Computed values

* niobium dioxide (NbO2) (space group P2_1/c, no. 14): hybrid DFT (HSE06) calculated minimum direct band gap 1.53 eV
* copper(II) iodate (Cu(IO3)2) (space group P2_1, no. 4): r²SCAN+U+rVV10 calculated minimum direct band gap 2.23 eV, calculated Eg (with SOC) 2.19 eV
* B20 RuGe (space group P2_13, no. 198): hybrid DFT (HSE06) calculated minimum direct band gap 0.70 eV, calculated Eg (with SOC) 0.51 eV, mass density 10.26 g/cm³, decomposition energy ΔEd (compound minus competing phases) -46 meV per atom; vs measured: band gap = 0.15 eV (B20 cubic, ceramic, electrical resistivity)
* Y2PbSi2Se8 (space group Cc, no. 9): hybrid DFT (HSE06) calculated minimum direct band gap 2.66 eV, calculated Eg (with SOC) 2.16 eV
* MgGa2S4 (space group P-3m1): hybrid DFT (HSE06) calculated minimum direct band gap 2.30 eV
* WZn2O4 (space group C2/c, no. 15): hybrid DFT (HSE06) calculated minimum direct band gap 1.91 eV
* HZO (HfZrO4) (space group P2_1, no. 4): hybrid DFT (HSE06) calculated minimum direct band gap 5.85 eV, calculated Eg (with SOC) 5.68 eV
* BeNaAs (space group P6_3/mmc, no. 194): hybrid DFT (HSE06) calculated minimum direct band gap 2.25 eV
* Sr3Ge2As4 (space group P2_1/c, no. 14): r²SCAN+rVV10 calculated minimum direct band gap 1.11 eV
* InAgSeS (space group Cc, no. 9): r²SCAN+rVV10 calculated minimum direct band gap 0.61 eV
* CaGaO4B (space group Ccc2, no. 37): hybrid DFT (HSE06) calculated minimum direct band gap 5.90 eV, calculated Eg (with SOC) 5.83 eV
* NbRb3O4 (space group Pnma, no. 62): hybrid DFT (HSE06) calculated minimum direct band gap 5.17 eV, calculated Eg (with SOC) 5.14 eV, mass density 3.85 g/cm³, decomposition energy ΔEd (compound minus competing phases) -144 meV per atom
* Zn2TeSe (space group P-4m2): HSEsol calculated minimum direct band gap 1.88 eV, calculated Eg (with SOC) 1.62 eV, mass density 5.59 g/cm³, decomposition energy ΔEd (compound minus competing phases) 25 meV per atom; vs measured: ZnSe0.5Te0.5 (alloy, F-43m): band gap = 2.12 eV
* CaSr3O4 (space group Cmmm, no. 65): hybrid DFT (HSE06) calculated minimum direct band gap 4.83 eV
* Sr3WO6 (space group P21/c): hybrid DFT (HSE06) calculated minimum direct band gap 4.74 eV
* Ga6Sr5O14 (space group P2_1/c, no. 14): hybrid DFT (HSE06) calculated minimum direct band gap 4.76 eV, calculated Eg (with SOC) 4.76 eV, mass density 4.90 g/cm³, decomposition energy ΔEd (compound minus competing phases) 10 meV per atom